We ran r²SCAN+D3(BJ) on F4 Pb1 (I4/mmm) (external pressure of 2 GPa) and found that its V/N is 13.6 A^3/atom. As measured, F4 Pb1 (I4/mmm) at ambient pressure has a volume of 14.48 Å³/atom (diffraction).
We ran SCAN on Ag1 O3 Y1 (P63cm) and found that its V/N is 13.6 A^3/atom.
When NaZn3B (P6/mmm) (at 6 GPa) is calculated with PET-MAD-S 1.6 (machine-learned potential), the V/N is 13.7 A^3/atom.
We ran PBE+U on C1 Ca1 Co1 O4 (Ccc2) and found that its V/N is 14.3 A^3/atom.
When Hf1 O4 Zr1 (P-4m2) is calculated with DFT-r2SCAN, the V/N is 11.1 A^3/atom.
We ran AM05 on open-framework Si (Si24) and found that its V/N is 21.8 A^3/atom. Experiment gives Si (Fd-3m) a volume of 20.02 Å³/atom (diffraction).
We ran DFT-PBE on B1 NdS and found that its V/N is 24.2 A^3/atom. Experimentally, it has a volume of 23.33 Å³/atom (diffraction).
We ran DFT-PBEsol on Fe3In2 (R-3m) (+1% biaxial strain in the (0001) plane) and found that its V/N is 15.5 A^3/atom.
We ran DFT-PBE on Al1 B1 N2 (P-4m2) and found that its V/N is 8.2 A^3/atom.
When Ag1 Cu1 In2 Ni2 (Amm2) is calculated with DFT-PBEsol, the V/N is 17.0 A^3/atom.
When rock-salt CdS (Fm-3m) is calculated with AM05, the V/N is 19.8 A^3/atom. When CdS (F-43m) is measured, the volume is 24.81 Å³/atom (diffraction).
We ran DFT-PBEsol on Li2SO4 (Cmcm) and found that its V/N is 9.7 A^3/atom. When Li2SO4 (P21/c) is measured, the volume is 11.70 Å³/atom (diffraction).